Compound; Space group; System; Method; Remark; Highest zone-center phonon frequency [cm⁻¹]; measured
Ba2ScTaO6; #123; -; SevenNet-l3i5 (machine-learned potential); without LO-TO splitting; 716; -
GaBNAs; #187; -; r2SCAN+D4; without LO-TO splitting; 939; -
ordered Hg0.5Zn0.5Te; #115; -2.25% uniaxial strain parallel to [110]; PET-OMat-S+D3(BJ) (machine-learned potential); without LO-TO splitting; 176; -
OsPAs; Pmn21; -; GGA-PBE; without LO-TO splitting; 465; -
TiNbO4; #29; -; MACE-MPA-0 (machine-learned potential); without LO-TO splitting; 564; -
ScInGaN3; #44; under biaxial strain of +2.4% in the (001) plane, other dimensions fixed; GGA-PBEsol; without LO-TO splitting; 591; -
ScInN2; P4/mmm; +3.6% uniaxial strain along [110], other dimensions held; DFT-LDA; without LO-TO splitting; 516; -
ordered Sn0.0625Ge0.0625Si0.875; #111; -; GGA-PBEsol; without LO-TO splitting; 492; -
α-quartz SiO2; P3221; +3% uniaxial strain along [0001], other dimensions held; GGA-PBE; without LO-TO splitting; 1147; unstrained SiO2 (P3221): highest zone-centre phonon = 1157 cm⁻¹ (1.5 K, infrared reflectivity fit)
MoSeTe; #187; -; PBE+D3(BJ); without LO-TO splitting; 336; -
Cd2Zn2S3Se; #156; -3% (0001) biaxial strain; PET-OMAD-S (machine-learned potential); without LO-TO splitting; 342; -
cubic SrMoO3; -; -; PET-OMat-S (machine-learned potential); without LO-TO splitting; 564; -
FePt2; #139; -; EAM (force field); without LO-TO splitting; 230; -
AcBr3; #176; -; r2SCAN+D4; without LO-TO splitting; 155; -
SnGe2O6; C2; -; TPSS; without LO-TO splitting; 860; -
B2 NiSi; -; -; PET-OMat-S (machine-learned potential); without LO-TO splitting; 223; NiSi (Pnma): highest zone-centre phonon = 398 cm⁻¹ (film, Raman scattering at room temperature)